I2Br [C2, #5], uniaxial [100] strain of -1% by evGW0@r2SCAN (remark: doubtful: the step to a band edge, which was taken from another method's bands, may not hold here) => computed band gap 2.78 eV
L12 AuCu3 by DFT-HSE06 => computed band gap 0.00 eV [expt.: band gap = 0 eV (a metal, no gap)]
calcite-type indium borate, uniaxial [1-100] strain of -2% by DFT-PBEsol => computed band gap 2.89 eV [expt.: unstrained InBO3 (R-3c): band gap = 5.4 eV (powder)]
SnTaMo2S8 [Amm2, #38] by HISS => computed band gap 0.00 eV
LiNaGeTeO6 [R3, #146], +1% isotropic strain within the (0001) plane by DFT-r2SCAN => computed band gap 3.73 eV
Ag2MgSiSe4 [I-42m, #121] by DFT-PBEsol => computed band gap 0.69 eV
AlIn2P2As [Cm, #8], at the lattice parameters of In2GaP2As by DFT-HSE06 => computed band gap 1.71 eV
C14H14N4O4 [P-1, #2], +3% isotropic strain within the (100) plane by HSE06+D3 => computed band gap 3.21 eV
SmLiS2 [Fd-3m, #227] by DFT-HSE06 (remark: doubtful) => computed band gap 2.36 eV
ordered Hg0.75Zn0.25S [Amm2, #38], at the lattice parameters of Hg3ZnSe4 by DFT-HSE06 => computed band gap 0.63 eV
TiSn2Ge3Se12 [P1, #1] by DFT-r2SCAN => computed band gap 1.15 eV
CsCl-type strontium telluride, under 2 GPa pressure by DFT-HSE06 => computed band gap 0.98 eV [expt.: SrTe (Fm-3m) at ambient pressure: smallest direct gap = 3.6 eV (optical spectroscopy)]
SnHfS4 [C2/m, #12], +3% isotropic strain within the (100) plane by sX-LDA => computed band gap 0.46 eV
krypton (Kr) [Fm-3m, #225] by ωB97X => computed band gap 12.92 eV [expt.: Kr (solid): band gap = 11.6 eV (between occupied and unoccupied single-particle bands)]
Cu3Ag3P2S8 [P1, #1] by DFT-HSE06 => computed band gap 2.48 eV [expt.: Ag1.5Cu1.5PS4 (alloy, Pmn21): band gap = 2.37 eV (diffuse reflectance)]
AgLiCdSiS4 [I-4] by GW (G₀W₀@HSE06) => computed band gap 3.39 eV